Calculated properties

hexagonal Bi₂GaInS₆ (P6̄m2), uniaxial strain ∥ [0001]: +3% by PBEsol → V/N 24.5 A^3/atom
orthorhombic InGa₂Al₂P₅ (Imm2), -1.2% biaxial strain parallel to (010) by LDA → reciprocal of the direction-averaged inverse hole effective mass 0.261 m₀, strain energy 3.362 meV atom⁻¹, mean in-plane stress (negative in compression) -2.118 GPa
orthorhombic lead(II) zirconate (Amm2) by PBEsol → unit cell dimension a 4.118 Å, cell parameter along the b axis 5.864 Å, unit-cell parameter c 5.995 Å, crystal density 7.947 g cm⁻³, average nearest-neighbour interatomic distance 2.097 Å, shortest O–neighbor distance in the first coordination shell 2.016 Å [expt.: a = 4.134, b = 5.89, c = 5.897 Å (diffraction, on the paper's own axes); PbZrO3 (Pbam): density 8.3 g/cm³]
K2AuP (Cmcm) by PBE → E_form -0.51 eV per atom
orthorhombic dibarium silicate (Pnma), P = 6 GPa by PBEsol → unit cell dimension a 7.361 Å, cell parameter along the b axis 5.611 Å, unit-cell parameter c 9.917 Å, crystal density 5.947 g cm⁻³, average nearest-neighbour interatomic distance 1.910 Å [expt.: Ba2SiO4 (Pnma): a = 7.507, b = 5.811, c = 10.22 Å (powder XRD, on the paper's own axes); Ba2SiO4 (Pnma) at ambient pressure: density 5.48 g/cm³ (Eu2+-activated phosphor)]
orthorhombic Fe₃NiO₄ (Pmmm) by PBEsol → magnetization M 1.75 μB per atom
tetragonal lithium selenoindate (I4/mcm) by CHGNet 0.3.0 (machine-learned potential) → V/N 23.5 A^3/atom
rutile (titanium(IV) oxide), -3% biaxial strain parallel to (100) by LDA → softest optical mode frequency at q = 0 (negative if unstable) 134.4 cm^-1
monoclinic Zr₆SiGeO₁₆ (C2) by rigid-ion Morse (force field) (remark: without LO-TO splitting) → highest optical phonon frequency at Γ 932 cm^-1
tetragonal FeCoB₂ (I4̄m2) by LDA → V/N 7.6 A^3/atom
beta-trisilicon tetranitride (P6₃/m), -0.5% biaxial strain parallel to (101̄0) by PBEsol → unit-cell parameter c 2.904 Å, crystal density 3.171 g cm⁻³, average nearest-neighbour interatomic distance 1.738 Å, shortest Si–neighbor distance in the first coordination shell 1.736 Å, longest Si bond length in the first coordination shell 1.746 Å, perpendicular strain ε_⊥ along the (101̄0) normal 0.381 % [expt.: unstrained Si3N4 (P63/m): density 3.2 g/cm³ (ceramic, hot-pressed, >95% Si3N4); unstrained Si3N4 (β (hP14), P63/m): a = 7.608, c = 2.911 Å]
layered lithium cobalt dioxide (R3̄m), uniaxial strain ∥ [0001]: +4.5% by SevenNet-0 (machine-learned potential) → V/N 8.4 A^3/atom [expt.: unstrained LiCoO2 (R-3m): volume 8.04 Å³/atom (298 K, diffraction)]
WMoGeSi3 (Amm2), -0.75% uniaxial strain along [010] by PBE → calculated electronic band gap 0.00 eV
tetragonal LaAgTi₂O₆ (P4/mmm) by PBEsol → electron effective mass 0.61 m₀
GaAl2Sb3 (I-4m2) by PBE → reciprocal of the direction-averaged inverse hole effective mass 0.109 m₀, G_H 29.44 GPa, VRH-averaged elastic modulus E 73.17 GPa, C11 91.68 GPa, C12 17.26 GPa
monoclinic Sn₂FeWO₆ (C2/m) by r2SCAN → largest atomic spin magnetic moment 3.670 μB
trigonal NbWS₃Se (P3m1), -2% biaxial strain parallel to (0001) by GFN1-xTB (tight binding) → V/N 16.5 A^3/atom
rhombohedral InGa₅N₆ (R3), -0.8% biaxial strain parallel to (112̄0) by PBE → unit cell dimension a 5.655 Å, unit-cell parameter c 15.87 Å, crystal density 6.166 g cm⁻³, average nearest-neighbour interatomic distance 1.976 Å, shortest In–neighbor distance in the first coordination shell 2.138 Å, longest In bond length in the first coordination shell 2.139 Å
cubic Y₃TiN₄ (Pm3̄m) by PBEsol → V/N 13.0 A^3/atom
orthorhombic VCoSi (Amm2), -1.5% biaxial strain parallel to (001) by PBEsol → unit cell dimension a 7.155 Å, cell parameter along the b axis 4.638 Å, unit-cell parameter c 8.099 Å, crystal density 6.819 g cm⁻³, average nearest-neighbour interatomic distance 2.359 Å, shortest Co–neighbor distance in the first coordination shell 2.217 Å
tetragonal CaFeCoSb₂ (I4̄m2) by PET-OMat-S (machine-learned potential) (remark: not the ground state) → C44 31.41 GPa
scheelite-type yttrium chromate(V), +1% biaxial strain parallel to (001) by PW91 → calculated electronic band gap 0.00 eV
Cs2BaSnI6 (P4/m), -1% biaxial strain in the (001) plane by PET-MAD-S 1.6 (machine-learned potential) → V/N 50.9 A^3/atom
trigonal ordered ZnS₀.₅Se₀.₅ (P3m1), uniaxial strain ∥ [112̄0]: +1.5% by MACE-MPA-0 (machine-learned potential) → V/N 22.1 A^3/atom
tetragonal dicopper antimonide (P4/nmm) by PBE → D(E) averaged from about 0.2 eV below to about 0.2 eV above E_F 0.317 states/eV per atom
tetragonal LaLuAl₂O₆ (I4̄2m), -2% biaxial strain parallel to (001) by PBEsol → electron effective mass 0.70 m₀
cubic NaLuZr₂O₆ (Fm3̄m) by PBE → crystal density 5.682 g cm⁻³, average nearest-neighbour interatomic distance 2.227 Å, unit cell dimension a 8.227 Å, average Lu-site bond length (12 nearest neighbors) 2.909 Å
SrPbTi2O6 (Pmm2), at 8 GPa by PBE → V/N 11.9 A^3/atom
trigonal Cd₆S₂Se₃Te (P3m1) by WC → E_form -0.52 eV per atom
hexagonal chromium(III) nitride (P6̄m2), using the WN cell parameters by WC → magnetization M 0.35 μB per atom
rhombohedral BiSbSeTe₂ (R3m) by PET-OMat-S+D3(BJ) (machine-learned potential) → C44 30.99 GPa
monoclinic Cd₃Hg₂S₂Te₃ (Cm), (001) in-plane biaxial strain of +3%, no out-of-plane cell relaxation by r2SCAN (remark: doubtful: it includes the strain energy of another functional's geometry) → strain energy -18.71 meV atom⁻¹